defect chalcopyrite CdIn2Te4 (I-4) was studied in DFT (r2SCAN), where its volume per atom equals 36 Å³/atom. In the lab, it shows a volume of 34.10 Å³/atom (diffraction).